Computed values

| compound | space group | system | observed | method | remark | result |
|---|---|---|---|---|---|---|
| TiNi₂Te₃ | P2₁/m, no. 11 | niobium-on-titanium substitution (Nb_Ti), 1 in 4 | - | rVV10 | - | substitutional energy 0.55 eV |
| ordered ZnS₀.₄Se₀.₂Te₀.₄(010) | Cm, no. 8 | 6.0 Å film | - | HSE | - | γ_surf 0.34 J/m2 |
| V₂CdBr₆ | - | neutral vacancy on the bromine sublattice (v_Br) (next to 1 Cd and 2 V) in a sheet, 27-atom cell, from the pure elements | - | r²SCAN | not the ground state | energy of formation 3.87 eV |
| Co3Zn | R-3m | - | - | r²SCAN | - | bulk modulus K 181 GPa |
| rhombohedral Sb | R-3m | Au substituting for Sb, 6.25% Au | - | HSE12s | - | D(E) averaged from about 0.4 eV below to about 0.4 eV above E_F 0.329 states/eV per atom |
| TiNbCo₆ | Fm3̄m, no. 225 | zirconium-on-titanium substitution (Zr_Ti), 1 in 4 | - | r²SCAN | - | D(E) averaged from about 0.4 eV below to about 0.4 eV above E_F 0.983 states/eV per atom |
| ordered Cd₀.₈Zn₀.₂S | - | (010) thin film, about 10 Å thick ({110} on the underlying cubic axes) | - | GGA-PBEsol | - | ionization energy 5.94 eV |
| hexagonal Fe₃Ge(101̄0) | - | 13.1 Å film | - | GGA-PBEsol | - | net magnetization 1.54 μB/atom |
| Ag₂CuSbTe₄(100) | I4̄2m, no. 121 | 9.3 Å film | - | r²SCAN | - | D(E) averaged from about 0.2 eV below to about 0.2 eV above E_F 0.572 states/eV per atom |
| SrPtZn(101̄0) | P6̄2m, no. 189 | 18.8 Å film | - | GGA-PBEsol | - | D(E) averaged from about 0.2 eV below to about 0.2 eV above E_F 0.287 states/eV per atom |
| TiNbCAs | P3̄m1, no. 164 | - | - | optB88-vdW | - | D(E) averaged from about 0.2 eV below to about 0.2 eV above E_F 0.257 states/eV per atom |
| MoPt12In3 | P4/mmm | - | - | r²SCAN | - | length of lattice vector a 3.991 Å; lattice parameter c 16.01 Å |
| AsSe₂ | C2, no. 5 | - | - | HSE03 | - | calculated direct band gap 1.965 eV |
| CrPS4 | C2/m | - | ordered moment 2.8 μB (for Cr, 3 K, neutron powder diffraction) | r2SCAN+rVV10 | - | arithmetic mean of the Voigt and Reuss shear moduli 21.07 GPa; E_VRH 51.90 GPa; largest single-site spin moment (m_max) 2.845 μ_B; Poisson's ratio (Hill) 0.231 |
| BaCd₂(110) | Imma, no. 74 | 11.0 Å film | - | HSE | - | calculated VBM–CBM gap 0.00 eV |
| RhPt₂Sn₄ | R3̄m, no. 166 | - | - | PET-OMAD-S (machine-learned potential) | without LO-TO splitting | maximum zone-center phonon frequency (no LO-TO splitting) 202 1/cm |